Calculated properties

According to PBE, Au4VO4 (I-42m) (+2% uniaxial strain along [001]) has a calculated band-gap energy of 0.00 eV.
According to HSE06@PBE, GeTe (P63/mmc) has a calculated band-gap energy of 0.55 eV. Measurements on GeTe (amorphous) find an optical gap of 0.5 eV (300 K, photon energy where absorption coefficient is 100 cm-1, optical absorption).
According to PBE0, AlGaN3Sc (P3m1, trigonal) (cell parameters taken from ScInAlN3) has a calculated band-gap energy of 3.26 eV.
At the HSEsol level, AlAs2K2Na (Ibam, orthorhombic) shows a calculated band-gap energy of 1.64 eV.
According to SCAN, ordered In0.5Ga0.5AlO3 (R3, rhombohedral) has a calculated band-gap energy of 3.71 eV.
At the r2SCAN+rVV10 level, I2LiTl (P4/mmm, tetragonal) shows a calculated band-gap energy of 1.85 eV.
According to HSE06@PBE, bismuth iodide (C2/m, monoclinic) has a calculated band-gap energy of 2.92 eV. Experimentally, BiI3 (trigonal layered, R-3) has a band gap of 1.73 eV (bulk).
At the LDA level, ordered VTa0.5Nb0.5S4 (C2/m, monoclinic) shows a calculated band-gap energy of 0.00 eV.
According to HSE06@PBE, a sheet of HfW2S3Se3 (+1% biaxial strain in its plane) has a calculated band-gap energy of 0.74 eV.
According to GW (G₀W₀@PBEsol), ordered Si0.5Ge1.5N2O (P1, triclinic) (+1.6% [010] uniaxial strain) has a calculated band-gap energy of 4.93 eV.
At the HSEsol level, cubic cesium iodide shows a calculated band-gap energy of 4.52 eV. As measured, it has a band gap of 6.2 eV.
According to PBEsol, ordered Ba0.5Sr0.5P2O6 (P2/m, monoclinic) has a calculated band-gap energy of 5.21 eV.
According to PBE+D3(BJ), ordered W0.5Mo0.5Te2 (P2_1/m, monoclinic) (+4.5% [100] uniaxial strain, lateral dimensions fixed) has a calculated band-gap energy of 0.00 eV.
According to optB88-vdW, I2PPbY (P-6m2, hexagonal) has a calculated band-gap energy of 0.56 eV.
According to HSE06@PBE, AlGa2P3 (Cmc2_1, orthorhombic) (+0.8% biaxial strain parallel to (100)) (remark: doubtful: the k-points may have missed a band edge, or a crossing of bands) has a calculated band-gap energy of 2.26 eV.
According to RPBE, LaMg (Pm-3m, cubic) (cell parameters taken from LaZn) has a calculated band-gap energy of 0.00 eV.
At the PBEsol level, Hf3Zr3Al6C10 (P-3m1) (-2% uniaxial strain along [0001]) shows a calculated band-gap energy of 0.00 eV.
According to rSCAN, VNbO4 (P-421m) (spins alternating (100) planes) has a calculated band-gap energy of 0.00 eV.
At the HSE06 level, ordered In0.4Ga0.6P0.2As0.8 (R3m, rhombohedral) shows a calculated band-gap energy of 0.83 eV.
According to optB86b-vdW, C3Pt2Si3Sn2 (P3m1, trigonal) (+2.4% biaxial strain parallel to (11-20)) has a calculated band-gap energy of 0.00 eV.
At the vdW-DF level, YPSe2Te2 (P-6m2) shows a calculated band-gap energy of 0.00 eV.
According to HSE06@PBE, Ba2F6Sr (P-3m1, trigonal) (+3.38% [0001]/[11-20] shear strain) has a calculated band-gap energy of 8.83 eV.
According to PBEsol, CoIrPtRuSi8 (Pmm2, orthorhombic) (-2.4% biaxial strain parallel to (001)) has a calculated band-gap energy of 0.00 eV.
At the HSE06@PBE level, wurtzite zinc(II) oxide (P6_3mc, hexagonal) (-0.8% [1-100] uniaxial strain) shows a calculated band-gap energy of 2.45 eV. Measurements on unstrained ZnO (wurtzite, P63mc) find a band gap of 3.2 eV.
At the WC level, CaCu5-type Cu5Y (P6/mmm, hexagonal) shows a calculated band-gap energy of 0.00 eV.
According to r²SCAN, Ni3Pd2RuSi3 (Amm2, orthorhombic) ((001)-plane biaxial strain: +3%, cell clamped out of plane) has a calculated band-gap energy of 0.00 eV.
At the r²SCAN level, Pb3Pt2S4Se (Cm, monoclinic) shows a calculated band-gap energy of 0.00 eV.
At the GW (G₀W₀@PBE) level, ordered AlP0.25As0.75 (Pmm2, orthorhombic) shows a calculated band-gap energy of 1.95 eV.
At the GW (G₀W₀@PBE) level, KNbSe2 (P6_3/mmc, hexagonal) (-3% biaxial strain parallel to (0001)) shows a calculated band-gap energy of 1.08 eV.
At the r²SCAN level, Fe4O11Sr4 (Cmmm, orthorhombic) (-3% [001] uniaxial strain, lateral dimensions fixed) shows a calculated band-gap energy of 0.00 eV.
According to PBEsol, LiFeAs2O7 (C2) (on the lattice of LiAlAs2O7) has a calculated band-gap energy of 0.35 eV.
According to HSE06@PBE, ordered Ga0.8Al0.2P0.6As0.4 (Cm, monoclinic) has a calculated band-gap energy of 2.09 eV.